Crystal, Space group, Case, Theory, Result, experimental value
HfWO4, Pc, "chlorine-for-oxygen substitution (site 4 of 4), substituted fraction x = 1/16", DFT (r2SCAN), lattice constant a 5.163 Å; lattice constant b 5.164 Å; lattice constant c 5.231 Å; mean distance from the doped site to its 3 nearest neighbours 2.498 Å; change in volume per atom 4.144 %, -
ScAl3O6, R3, "F substituting for O (site 1 of 2), 1 in 24", DFT-PBEsol, lattice constant a 4.934 Å; lattice constant c 13.23 Å; mean distance from the doped site to its 4 nearest neighbours 2.138 Å; change in volume per atom 1.020 %, -
HfTeS, -, nanosheet, DFT-PBEsol, lattice constant a 6.468 Å; lattice constant b 11.30 Å; mean distance to the nearest neighbour 2.627 Å; height between the outermost atoms 3.689 Å; mean distance from Te to its 3 nearest neighbours 2.878 Å, -
CaScPt4, F-43m, "strontium-for-calcium substitution, substituted fraction x = 1/4", DFT-PBEsol, lattice constant a 7.533 Å; mean distance from the doped site to its 16 nearest neighbours 3.192 Å; change in volume per atom 0.836 %, -
chalcopyrite CuInSe2, I-42d, "cadmium-for-indium substitution, 25% Cd-doped", DFT-PBEsol, lattice constant a 5.748 Å; lattice constant c 11.60 Å; mean distance from the doped site to its 4 nearest neighbours 2.616 Å; change in volume per atom -0.644 %, -
Nb5Si3, P63/mcm, -, DFT-PBE, lattice constant a 7.567 Å; lattice constant c 5.274 Å, "a = 7.53 Å (Mn5Si3 type, carbon-stabilised)"
NaCl-type NaH, -, "tin-for-sodium substitution, substituted fraction x = 1/16", DFT (r2SCAN), lattice constant a 4.857 Å; mean distance from the doped site to its 6 nearest neighbours 2.552 Å, -
TaNb4N5, P-6m2, -, DFT (r2SCAN), lattice constant a 2.950 Å; lattice constant c 14.39 Å, -
Hf2TiN3, Immm, -, DFT-PBEsol, lattice constant a 3.127 Å; lattice constant b 4.411 Å; lattice constant c 9.349 Å; density 11.51 g/cm³; mean distance to the nearest neighbour 2.193 Å; shortest distance between two atoms 2.193 Å, -
NbWSe3Te, P3m1, under -1% of biaxial strain in the (0001) plane, rev-vdW-DF2, lattice constant a 3.401 Å; lattice constant c 13.19 Å, -
ZrSeTe, P-3m1, "nitrogen-for-selenium substitution, substituted fraction x = 1/8", PBE+D3(BJ), lattice constant a 3.785 Å; lattice constant c 12.60 Å; mean distance from the doped site to its 3 nearest neighbours 2.071 Å; change in volume per atom -1.627 %, -
MgSnCTe, R3m, -, DFT-PBE, lattice constant a 3.882 Å; lattice constant c 21.52 Å; density 5.013 g/cm³; mean distance to the nearest neighbour 2.346 Å; shortest distance between two atoms 2.181 Å, -
SrPd2As2, I4/mmm, -, DFT-PBE, lattice constant a 4.446 Å; lattice constant c 10.38 Å; density 7.291 g/cm³; mean distance to the nearest neighbour 2.739 Å; shortest distance between two atoms 2.574 Å, "a = 4.383, c = 10.179 Å"
B3As2Sb, Imm2, "Ge substituting for As, 1 in 10", DFT (LDA), lattice constant a 3.457 Å; lattice constant b 10.39 Å; lattice constant c 4.914 Å; mean distance from the doped site to its 4 nearest neighbours 2.079 Å; change in volume per atom -0.041 %, -
BiTeI, P3m1, -, r2SCAN+D3(BJ), lattice constant a 4.362 Å; lattice constant c 7.017 Å, "a = 4.31, c = 6.83 Å (CdI2 type (C6))"
TaWAl6, P4/mmm, -, DFT-PBEsol, lattice constant a 3.821 Å; lattice constant c 8.356 Å, -
SnSi3C2Ge2, Pm, -, DFT-PBEsol, lattice constant a 5.092 Å; lattice constant b 3.569 Å; lattice constant c 7.246 Å; β of the conventional cell 90.80 °, -
rock-salt BaS, Fm-3m, "N substituting for S, 12.5% N", DFT-PBE, lattice constant a 6.357 Å; mean distance from the doped site to its 6 nearest neighbours 3.082 Å; change in volume per atom -3.314 %, -
CaFe2P2, I4/mmm, -, DFT-PBE, lattice constant a 3.829 Å; lattice constant c 9.925 Å; density 4.877 g/cm³; mean distance to the nearest neighbour 2.370 Å; shortest distance between two atoms 2.201 Å, "a = 3.855, c = 9.985 Å"
PtNiSi2, Pmc2_1, -, DFT-PBE, lattice constant a 3.500 Å; lattice constant b 11.71 Å; lattice constant c 5.401 Å, -
ZrSiC2, P6_3mc, -, DFT-PBEsol, lattice constant a 3.286 Å; lattice constant c 11.23 Å, -
Sn2GeSeTe2, P3m1, -, DFT-PBEsol, lattice constant a 4.263 Å; lattice constant c 10.63 Å, -
Mg3Al2O6, R3m, "gallium-for-magnesium substitution (site 2 of 3), substituted fraction x = 1/12", DFT-PBEsol, lattice constant a 3.158 Å; lattice constant c 40.50 Å; mean distance from the doped site to its 4 nearest neighbours 1.908 Å; change in volume per atom 0.880 %, -
CaCd3, Pm-3m, -, DFT (r2SCAN), lattice constant a 4.614 Å, -